DFT results

Task: estimate the GGA-PBEsol result for smithsonite (zinc carbonate) (No. 167).
Answer: calculated bandgap 3.61 eV

Task: estimate the GGA-PBEsol result for hexagonal La2O3 (P-3m1).
Answer: cell volume per atom 15.9 Å³ per atom
In experiments on La2O3 (Ia-3), the volume is 18.62 Å³/atom (diffraction).

Q: What does rev-vdW-DF2 give for Mo2Se3Te (P3m1) (+0.8% biaxial strain in the (0001) plane) (remark: doubtful)?
A: The electron band mass is 0.73 mₑ.

Q: What does r2SCAN meta-GGA give for Mn6GaSn (No. 187)?
A: The total magnetic moment per atom is 1.56 Bohr magnetons per atom.

Task: estimate the PET-OMat-S (machine-learned potential) result for ScAu2 (No. 139).
Answer: enthalpy of formation -0.84 eV per atom
Experimentally, it has a formation enthalpy of -250.2 kJ/mol (high-temperature direct synthesis calorimetry).

Task: estimate the GGA-PBEsol result for sinoite (disilicon dinitride oxide) (-3% biaxial strain in the (010) plane).
Answer: minimum optical phonon frequency ω_min at the Γ point (imaginary modes negative) 197.5 cm-1

Task: estimate the rVV10 result for Ni11Ge2Te4 (P4mm) (at 4 GPa).
Answer: ΔV/V0 -4.625 %

Task: estimate the MACE-MPA-0 (machine-learned potential) result for SnCSi2O8 (No. 6) (remark: without LO-TO splitting).
Answer: highest Γ-point phonon frequency 1948 cm-1

Q: What does GGA-PBEsol give for CsY2CAs (No. 99)?
A: The calculated smallest direct gap is 0.377 eV.

Q: What does DFT-LDA give for t-selenium (+3% biaxial strain in the (0001) plane, other dimensions held) (remark: doubtful: it relaxed to a cell whose proportions differ from the given one's by over 8%)?
A: The calculated bandgap is 0.36 eV.
When unstrained Se (hexagonal, P3121) is measured, the band gap is 1.74 eV (300 K, direct).

Q: What does GGA-PBEsol give for SnSi6C3 (No. 8) (at 9 GPa)?
A: The calculated bandgap is 0.00 eV.

Q: What does MACE-MPA-0 (machine-learned potential) give for alpha′-NaV2O5?
A: The cell volume per atom is 13.5 Å³ per atom.
Experimentally, it has a volume of 12.25 Å³/atom (295 K, diffraction).

Task: estimate the GGA-PBEsol result for CdZn3Se4 (No. 215).
Answer: lattice constant a 5.750 Å, mass per unit volume 5.454 g/cm³, average nearest-neighbor distance 2.473 Å, shortest Cd–neighbor distance in the first coordination shell 2.604 Å and maximum first-shell Cd–neighbour separation r_max 2.604 Å

Task: estimate the optB88-vdW result for ZnPbO2 (No. 99).
Answer: cell volume per atom 16.3 Å³ per atom

Q: What does r2SCAN meta-GGA give for W4Mo2Ir3Ag3 (No. 6) (-1% biaxial strain in the (001) plane)?
A: The maximum first-shell Ag–neighbour separation r_max is 2.868 Å and the strain perpendicular to the (001) plane is 0.870 %.

Q: What does revPBE+D3(BJ) give for beta-cristobalite silica (No. 122)?
A: The cell volume per atom is 13.9 Å³ per atom.
Experiment gives SiO2 (P3221) a volume of 12.56 Å³/atom (diffraction).

Q: What does PW91 give for AlSiGeTaO8 (No. 119) (+1% biaxial strain in the (001) plane)?
A: The calculated bandgap is 3.77 eV.

Q: What does PET-OMat-S (machine-learned potential) give for MoWO6 (No. 38) (-1.6% biaxial strain in the (001) plane)?
A: The cell volume per atom is 14.1 Å³ per atom.

Q: What does GGA-PBEsol give for TiTa (No. 187) (remark: doubtful: it includes the strain energy of another functional's geometry)?
A: The enthalpy of formation is 0.17 eV per atom.

Q: What does PET-OMat-S (machine-learned potential) give for MnFe3B4 (No. 6) (+1% biaxial strain in the (001) plane)?
A: The cell volume per atom is 8.2 Å³ per atom.

Task: estimate the HSE06@PBE result for alpha-alane (aluminum hydride) (at 1.5 GPa).
Answer: calculated smallest direct gap 3.709 eV
Experimentally, AlH3 (R-3c) at ambient pressure has an optical gap of 3.72 eV (powder, UV-vis diffuse reflectance absorption edge).

Q: What does revTPSS give for RuRh (No. 166) (-2.25% biaxial strain in the (11-20) plane) (remark: doubtful: the average over energy may be far from the value at the Fermi level itself, and can even change the other way)?
A: The D(E) averaged from about 0.2 eV below to about 0.2 eV above EF is 0.986 states/eV per atom.

Q: What does GGA-PBEsol give for Zr3P2S3 (No. 189) (-1% uniaxial strain along [0001])?
A: The D(E) averaged from about 0.2 eV below to about 0.2 eV above EF is 0.194 states/eV per atom, the E_strain is 0.954 meV/atom and the applied uniaxial stress (σ > 0 for tension) is -1.375 GPa.

Task: estimate the HSE06@PBE result for KLiNb2Se4 (No. 164) (+1% uniaxial strain along [11-20]).
Answer: calculated bandgap 1.02 eV

Task: estimate the GGA-PBE result for InAlSe3 (No. 155).
Answer: compression modulus 64 GPa

Task: estimate the GGA-PBEsol result for Ge (Ia-3) (at 4 GPa) (remark: without LO-TO splitting).
Answer: highest Γ-point phonon frequency 280 cm-1
Experimentally, Ge (diamond, Fd-3m) at ambient pressure has a highest zone-centre phonon of 300.7 cm⁻¹ (single crystal, 298 K, Raman scattering).

Task: estimate the r2SCAN meta-GGA result for TaNb5Mo6Al4 (No. 5).
Answer: shortest Ta–neighbor distance in the first coordination shell 2.552 Å and maximum first-shell Ta–neighbour separation r_max 3.137 Å

Q: What does r2SCAN meta-GGA give for Mo3Ag (P2/m) (+3% uniaxial strain along [100])?
A: The D(E) averaged from about 0.2 eV below to about 0.2 eV above EF is 0.683 states/eV per atom.

Task: estimate the SevenNet-0+D3(BJ) (machine-learned potential) result for In5Ga3Se5S3 (Pm).
Answer: arithmetic mean of the Voigt and Reuss shear moduli 13.92 GPa, VRH-averaged elastic modulus E 36.66 GPa and ν (Hill average) 0.317

Q: What does CHGNet 0.3.0 (machine-learned potential) give for TaNbS2F4 (No. 123) (-2% uniaxial strain along [100]) (remark: doubtful: the cell isn't fully relaxed)?
A: The cell volume per atom is 20.1 Å³ per atom.

Task: estimate the optB88-vdW result for RuAl2 (No. 139) (+1% biaxial strain in the (001) plane).
Answer: minimum optical phonon frequency ω_min at the Γ point (imaginary modes negative) 226.9 cm-1

Q: What does r2SCAN+D4 give for gamma-magnesium orthosilicate (+1.8% shear strain between [001] and [110]) (remark: without LO-TO splitting)?
A: The highest Γ-point phonon frequency is 840 cm-1.
Experiment gives unstrained Mg2SiO4 (Fd-3m) a highest zone-centre phonon of 834 cm⁻¹ (Raman).